DFT results

| crystal | space group | system | theory | remark | result | measured |
|---|---|---|---|---|---|---|
| CsCeCdSe3 | Cmcm | - | rVV10 | - | average volume per atom 33.5 A^3/atom | volume 32.91 Å³/atom (153 K, diffraction) |
| C14 YOs2 | P63/mmc | - | optB86b-vdW | - | spin magnetic moment μS on the osmium atom 0.00 Bohr magnetons | - |
| Au2HfAl | Fm-3m | - | rev-vdW-DF2 | - | average volume per atom 17.8 A^3/atom | - |
| Eu9MgB20O41S2 | P63/m | - | r²SCAN+D3 | - | spin magnetic moment μS on the europium atom 6.35 Bohr magnetons | - |
| 1T-SnS₂ | - | - | PBEsol | - | average volume per atom 23.4 A^3/atom | - |
| beryl (Be₃Al₂Si₆O₁₈) | - | - | r2SCAN | - | εs 5.3 | static permittivity 6.75 (beryl) |
| tetragonal TmNi₂B₂C | I4/mmm | - | LAK | - | longitudinal sound velocity 6.09 km s⁻¹; transverse sound velocity vt 3.23 km s⁻¹; Debye temperature θD 480 K | TmNi2B2C (phase not stated): Debye temperature 320 K (1.5 to 400 K, calorimetric, specific heat) |
| cubic K₄Si₂₃ | Pm3̄n | - | r²SCAN+rVV10 | - | cell length a 10.273 Å | a = 10.275 Å (clathrate I) |
| cubic Ca₃Cr₂Si₃O₁₂ | Ia3̄d | - | optB88-vdW | - | spin magnetic moment μS on the chromium atom 2.40 Bohr magnetons | - |
| colquiriite-type LiSrAlF₆ | - | - | optB88-vdW | - | cell length a 5.100 Å; c-axis length 10.269 Å | a = 5.084, c = 10.21 Å (LiCaAlF6 type) |
| cubic IrSb₃ | Im3̄ | - | r²SCAN0 | - | formation energy per atom -0.58 eV/atom | formation enthalpy -182 kJ/mol (powder, high-temperature direct synthesis calorimetry) |
| NaCl-type CeS | - | - | AM05 | - | C33 264 GPa; C44 29.6 GPa; C66 29.6 GPa | - |
| LiMgPO4 | Pnma | - | r2SCAN | - | ε_inf 2.56 | - |
| Gd3Ga5O12 | Ia-3d | - | revPBE | - | bulk modulus 141 GPa | bulk modulus 169 GPa (X-ray diffraction in a diamond-anvil cell to 10.2 GPa) |
| cubic LiCu₃TiS₄ | P4̄3m | - | rVV10 | - | formation energy per atom -0.86 eV/atom | - |
| monoclinic ZnB₁₂O₁₄(OH)₁₀ | P2₁/c | - | PBEsol | - | calculated Eg^dir 5.79 eV | - |
| tetragonal PdSe | P4₂/mbc | - | B3LYP | - | calculated Eg^dir 1.25 eV | - |
| perovskite YTiO₃ | Pnma | - | BEEF-vdW | - | cell length a 5.728 Å; lattice constant b 7.706 Å; c-axis length 5.352 Å | a = 5.672 Å (295 K, X-ray diffraction, on the paper's own axes) |
| K2Mo3O10 | C2/c | - | HSEsol | - | ε_inf 2.98 | - |
| 1T-ZrS₂ | - | - | r²SCAN+rVV10 | - | εs 29.8 | static permittivity 34.5 (CdI2 type, in the basal plane, 298 K, from oscillator fit to reflectance, infrared reflectance) |
| Ba2HgS5 | Pnma | on the r2SCAN+rVV10 structure | GLLB-SC | - | calculated band gap 3.08 eV | - |
| monoclinic CrS | - | - | revTPSS | - | spin magnetic moment μS on the chromium atom 3.00 Bohr magnetons | ordered moment 3.4 μB (monoclinic, for Cr, neutron diffraction) |
| orthorhombic BeAl₂O₄ | Pnma | - | PBEsol | - | formation energy per atom -3.04 eV/atom | formation enthalpy -3.4066 eV/atom (chrysoberyl, 298 K) |
| Heusler Ni₂VSn | - | - | r²SCAN+D3 | in its own antiferromagnetic order | magnetic moment per atom 0.00 μB/atom | - |
| rutile MgF2 | P42/mnm | - | r²SCANh | the highest polar mode's | transverse optical phonon frequency at the Γ point 465 cm⁻¹ | - |
| monoclinic Li₂In₂GeSe₆ | Cc | at the r2SCAN+rVV10 geometry | PBE0 | - | calculated band gap 2.83 eV | band gap 2.3 eV |
| CaB6 | Pm-3m | - | r²SCAN+rVV10 | - | polycrystalline shear modulus G 92.5 GPa; isotropic Young's modulus 232 GPa; isotropic Poisson's ratio 0.254; C11 458 GPa; C12 6.5 GPa; C13 6.5 GPa | Young's modulus 451.11 GPa (293 K) |
| hexagonal CeCo₃B₂ | P6/mmm | - | vdW-DF2 | - | cell length a 5.162 Å; c-axis length 3.082 Å | a = 5.057 Å (298 K) |
| BaY2CuO5 | Pnma | - | PBE | - | formation energy per atom -2.69 eV/atom | formation enthalpy -2656 kJ/mol (orthorhombic Pnma, 298 K, dissolution calorimetry) |
| sillenite Bi₁₂SiO₂₀ | - | - | rVV10 | - | bulk modulus 62 GPa | bulk modulus 63 GPa (powder, synchrotron X-ray diffraction under pressure) |
| antifluorite Rb2S | Fm-3m | - | PET-OMat (a learned potential that was trained on PBE), at its own relaxed structure and not DFT's | - | average volume per atom 40.1 A^3/atom | volume 37.31 Å³/atom (diffraction) |
| mixed-valence perovskite CsAuI₃ | - | - | PBE0 | - | calculated band gap 2.03 eV | band gap 1.31 eV (mixed-valence double perovskite, direct) |